Calculated properties

[DFT (PBE)] CdS in P63mc, (10-10) surface, 7.3 Å film: surface formation energy = 0.38 J m-2
[DFT (PBE)] (110)-oriented HfTiGe2Si2 surface in F222, thickness t = 4.4 Å: average nearest-neighbor distance = 2.486 Å, slab thickness d between the centres of the outermost atoms = 3.772 Å, shortest interatomic distance = 2.433 Å
[DFT (PBE)] TaTi3Si3Ge in Pmm2, vanadium replacing Ti (site 1 of 3), 1/12 substitution: electronic density of states near the Fermi level (within about 0.4 eV) = 0.605 states/eV per atom
[MACE-MPA-0 (machine-learned potential)] Hf4C3N in Pm-3m, point defect O_{C}, 1/12 substitution: substitution energy = -3.64 eV
[PET-OMat-S+D3(BJ) (machine-learned potential)] ordered In0.5Al1.5O3 in R3, point defect Zn_{In}, 1/4 substitution: substitution energy = 1.13 eV
[r2SCAN meta-GGA] Li4MnFe3As4O16 in Pm (remark: not the ground state): average volume per atom = 11.2 Å³/atom
[r2SCAN+rVV10] Li2RhPtGa4 in R-3m, point defect Rh_{Li}^0, 32-atom supercell, elemental reference states: ΔE_f = -0.23 eV
[rSCAN] (110)-oriented Al surface in Fm-3m, thickness t = 8.5 Å: vacuum work function = 3.99 eV [observed: work function 4.3 eV (fcc, (110) face, ultraviolet photoemission)]
[PBE+D3(BJ)] MoSSe in P-6m2, point defect V_{Mo}^0 (next to 6 S), periodic cell with 24 atoms (remark: doubtful: the moment doesn't fit the electron count, so bands are partly filled on this k-mesh): total spin magnetic moment of the cell = 1.809 Bohr magnetons, maximum local spin moment = 0.259 Bohr magnetons
[PBE0] Mg2CdZnO4 in P3m1, point defect Cl_{O} (next to 1 Mg and 3 Zn), with 25% chlorine (remark: doubtful): total spin magnetic moment of the cell = 0.120 Bohr magnetons, maximum local spin moment = 0.029 Bohr magnetons
[r2SCAN meta-GGA] Li5TlIn in R3m, (11-20) surface, 9.1 Å film: vacuum work function = 3.53 eV
[DFT (PBE)] (100)-oriented TlBiSSe surface in C2/m, thickness t = 15.1 Å: surface formation energy = 0.12 J m-2
[rev-vdW-DF2] Nb2Mo2S5Se3 in P3m1: formation energy = -0.96 eV/atom
[DFT (PBEsol)] LuNi2B2C in I4/mmm, point defect Cu_{Ni}, with 10% copper (remark: doubtful: the average over energy may be far from the value at the Fermi level itself, and can even change the other way): electronic density of states near the Fermi level (within about 0.4 eV) = 0.419 states/eV per atom
[DFT (PBE)] (010)-oriented MgCdZn2Te4 surface in Cm, thickness t = 6.7 Å: average nearest-neighbor distance = 2.681 Å, slab thickness d between the centres of the outermost atoms = 4.932 Å, shortest interatomic distance = 2.609 Å
[DFT (PBE)] (0001)-oriented EuCd2As2 surface in P-3m1, thickness t = 21.8 Å: vacuum work function = 3.36 eV